| formula | symmetry | case | expt. | method | computed VBM–CBM gap [eV] |
|---|---|---|---|---|---|
| W3MoSSe7 | P3m1 | +2% biaxial strain in the (0001) plane | - | rev-vdW-DF2 | 0.56 |
| ScGaAl2N4 | Pm, #6 | - | - | revPBE | 3.30 |
| ε-InSe | P-6m2, #187 | biaxially strained by -2.4% in the (0001) plane, cell otherwise fixed | unstrained InSe (P-6m2): band gap = 1.31 eV (4 K, near-band-edge photoluminescence peak) | RPBE+D3 | 0.64 |
| ZrGe2N4 | R3m, #160 | - | - | mBJ | 1.76 |
| half-Heusler TiCoSb | - | P = 6 GPa | - | hybrid DFT (HSE06) | 1.48 |
| famatinite Ga0.75Al0.25As | - | +1.5% isotropic strain within the (100) plane | Ga0.75Al0.25As (alloy, F-43m): band gap = 1.81 eV (film, 300 K, direct, reflectivity) | rev-vdW-DF2 | 0.21 |
| MnPtNi6 | P4/mmm | at 5 GPa | - | DFT (LDA) | 0.00 |
| PdNi6Cu2Sn3 | P-3m1 | at 3 GPa | - | WC | 0.00 |
| fluorite ZrO2 | - | - | band gap = 5.8 eV (cubic fluorite, indirect) | DFT (PBE) | 3.40 |
| ZnSnO3 | P2/c, #13 | -1% isotropic strain within the (001) plane | unstrained ZnSnO3 (R-3): optical gap = 3.7 eV (at an unstated temperature, by optical absorption) | rev-vdW-DF2 | 0.00 |
| WMoSe3Te | P3m1, #156 | -0.75% uniaxial strain parallel to [11-20] | - | PBE0 | 1.81 |
| 2H-SiC | P63mc | - | band gap = 3.33 eV (optical) | HSE06@PBE | 3.20 |